We ran DFT-PBE on SrSnO3 (space group Imma) and found that its ΔEf is -2.20 eV per atom.

We ran DFT-PBEsol on a two-dimensional structure of Pt3SSe4Te and found that its ΔEf is -0.34 eV per atom.

We ran DFT-PBEsol on SnSiGe2 (space group R3m) and found that its ΔEf is 0.08 eV per atom.

When W2Se3Te (space group Pmn21) is calculated with DFT (r2SCAN) (remark: doubtful: it includes the strain energy of another functional's geometry), the ΔEf is -0.47 eV per atom.

We ran DFT-PBEsol on BeHgTe3Zn (space group Cm, No. 8) and found that its ΔEf is -0.27 eV per atom.

When O6Sr2TiZr (space group P4mm, No. 99) is calculated with MACE-MPA-0+D3(BJ) (machine-learned potential), the ΔEf is -3.40 eV per atom.

We ran DFT (r2SCAN) on CCrNTi (space group R3m, No. 160) (remark: not the ground state; doubtful: it includes the strain energy of another functional's geometry) and found that its ΔEf is -0.92 eV per atom.

When Ge2SSe3 (space group P1, No. 1) is calculated with DFT (r2SCAN) (remark: doubtful: it includes the strain energy of another functional's geometry), the ΔEf is -0.33 eV per atom.

When zircon-type BNbO4 is calculated with DFT-PBE (remark: doubtful: it includes the strain energy of another functional's geometry), the ΔEf is -2.50 eV per atom.

We ran LAK on TaAsP (space group Cm) (remark: doubtful: it includes the strain energy of another functional's geometry) and found that its ΔEf is -0.50 eV per atom.

We ran DFT-PBEsol on Fe2P-type GePt2 and found that its ΔEf is -0.38 eV per atom.

When Ta3NbP4 (space group C2) is calculated with DFT (LDA), the ΔEf is -1.07 eV per atom.

When CsBa2 (space group P63/mmc) is calculated with MACE-MPA-0 (machine-learned potential), the ΔEf is 0.18 eV per atom.

When Nb2Co2NiPtSi4 (space group C222) is calculated with DFT-PBEsol, the ΔEf is -0.61 eV per atom.

When SiGeO4 (space group I41md) is calculated with DFT (r2SCAN), the ΔEf is -2.36 eV per atom.

When AgCl6CsInRb (space group F-43m, No. 216) is calculated with revPBE, the ΔEf is -1.49 eV per atom.

We ran DFT (r2SCAN) on Al12MoNb2Ta (space group Pmmm, No. 47) and found that its ΔEf is -0.42 eV per atom.

When Sn4As3 (space group R-3m) is calculated with DFT (r2SCAN) (remark: doubtful: it includes the strain energy of another functional's geometry), the ΔEf is -0.05 eV per atom.

We ran DFT-PBEsol on BrKO4 (space group I4_1/a, No. 88) (remark: doubtful) and found that its ΔEf is -0.38 eV per atom. In the lab, BrKO4 (Pnma) shows a formation enthalpy of -287.9 kJ/mol (298 K).

When CoNiCu (space group C2/m) is calculated with DFT-PBE (remark: doubtful: it includes the strain energy of another functional's geometry), the ΔEf is 0.07 eV per atom.

When CdO4Zn3 (space group P-43m, No. 215) is calculated with MACE-MPA-0+D3(BJ) (machine-learned potential), the ΔEf is -1.45 eV per atom.

We ran DFT (LDA) on RuNiAl2 (space group P4/mmm) (remark: doubtful: it includes the strain energy of another functional's geometry) and found that its ΔEf is -0.69 eV per atom.

When KNb2O6Rb (space group Amm2, No. 38) is calculated with DFT-PBEsol, the ΔEf is -2.59 eV per atom.

We ran DFT-PBEsol on AlAs2Ga (space group Cm, No. 8) and found that its ΔEf is -0.37 eV per atom.

We ran MACE-MPA-0 (machine-learned potential) on LiNaNb2O6 (space group R3m, No. 160) and found that its ΔEf is -2.56 eV per atom.

We ran LAK on N2ScY (space group C2/m, No. 12) (remark: doubtful: it includes the strain energy of another functional's geometry) and found that its ΔEf is -1.93 eV per atom.

We ran PET-OMat-S (machine-learned potential) on Ga3Hg2InSe8 (space group C2, No. 5) and found that its ΔEf is -0.49 eV per atom.

When W2S3Se (space group Pm) is calculated with PBE+D3(BJ), the ΔEf is -0.86 eV per atom.

We ran DFT (LDA) on Cu5Ni (space group C2/m, No. 12) (remark: doubtful: it includes the strain energy of another functional's geometry) and found that its ΔEf is 0.02 eV per atom.

When NaO3 (sodium ozonide) (space group I4/mcm, No. 140) is calculated with PBE+D3(BJ) (remark: doubtful: it includes the strain energy of another functional's geometry), the ΔEf is -0.56 eV per atom.

We ran DFT (r2SCAN) on Co12NbTaTi2 (space group I4/mmm, No. 139) (remark: doubtful: it includes the strain energy of another functional's geometry) and found that its ΔEf is -0.05 eV per atom.

When β-tridymite SiO2 (space group P63/mmc) is calculated with DFT-PBEsol (remark: doubtful: it includes the strain energy of another functional's geometry), the ΔEf is -2.87 eV per atom. When SiO2 (P3221) is measured, the formation enthalpy is -910.6 kJ/mol (298.15 K, CODATA key value).